| Formula | Space group | Case | Functional | Remark | Result | expt. |
|---|---|---|---|---|---|---|
| RuAl3 | P63/mmc | +2% (11-20) biaxial strain | DFT (PBEsol) | doubtful: the average over energy may be far from the value at the Fermi level itself, and can even change the other way | near-Fermi-level density of states (DOS, window half-width ≈ 0.2 eV) 0.257 states/eV per atom | - |
| SnWS2Se2 | C2/m | - | DFT (LDA) | - | near-Fermi-level density of states (DOS, window half-width ≈ 0.2 eV) 0.438 states/eV per atom | - |
| CsBe4Bi3 | P4/mmm | - | DFT (PBEsol) | - | near-Fermi-level density of states (DOS, window half-width ≈ 0.2 eV) 0.085 states/eV per atom; modulus of rigidity (Hill average) 12.42 GPa; VRH Young's modulus 32.99 GPa; second-order elastic constant C11 65.17 GPa; second-order elastic constant C12 12.08 GPa; second-order elastic constant C13 22.47 GPa | - |
| MgSr | Pm-3m | - | MS-B86bl | - | near-Fermi-level density of states (DOS, window half-width ≈ 0.2 eV) 0.924 states/eV per atom; ⟨vF⟩ 5.141 10⁵ m/s | - |
| rutile RuO2 | - | -3% biaxial strain in (001), no Poisson relaxation | optB88-vdW | - | near-Fermi-level density of states (DOS, window half-width ≈ 0.2 eV) 0.539 states/eV per atom; strain-induced change in total energy 35.43 meV per atom; average of the two in-plane principal stresses (tension taken as positive) -18.90 GPa | - |
| ordered Hf0.2Ti0.8N | I4/mmm | - | DFT (PBEsol) | - | near-Fermi-level density of states (DOS, window half-width ≈ 0.2 eV) 0.407 states/eV per atom; modulus of rigidity (Hill average) 188.1 GPa; VRH Young's modulus 463.6 GPa; second-order elastic constant C11 530.8 GPa; second-order elastic constant C12 221.5 GPa; second-order elastic constant C13 126.7 GPa | Hf0.2Ti0.8N (alloy, Fm-3m): Young's modulus 447 GPa (film, Berkovich nanoindentation) |
| NpIr2Si2 | P4/nmm | - | hybrid DFT (HSE06) | not the ground state | near-Fermi-level density of states (DOS, window half-width ≈ 0.2 eV) 0.508 states/eV per atom; spin polarisation of the electronic states near the Fermi level 15.40 %; largest single-site spin moment (m_max) 3.629 μ_B | - |
| MgAl | C2/m | on the lattice of MgGa | DFT (PBEsol) | - | near-Fermi-level density of states (DOS, window half-width ≈ 0.2 eV) 0.443 states/eV per atom | - |
| Ta5Cr4 | I4/mmm | - | DFT (r2SCAN) | - | near-Fermi-level density of states (DOS, window half-width ≈ 0.2 eV) 0.818 states/eV per atom | - |
| Re5Ni | P4/mmm | lattice parameters set to Mn5Ni values | DFT (LDA) | - | near-Fermi-level density of states (DOS, window half-width ≈ 0.2 eV) 0.696 states/eV per atom | - |
| Ag2Se3 | Immm | on the lattice of Ag2Te3 | rev-vdW-DF2 | - | near-Fermi-level density of states (DOS, window half-width ≈ 0.2 eV) 0.663 states/eV per atom | - |
| Nb2Ta4Mo3 | P-3m1 | - | DFT (r2SCAN) | - | near-Fermi-level density of states (DOS, window half-width ≈ 0.2 eV) 0.882 states/eV per atom | - |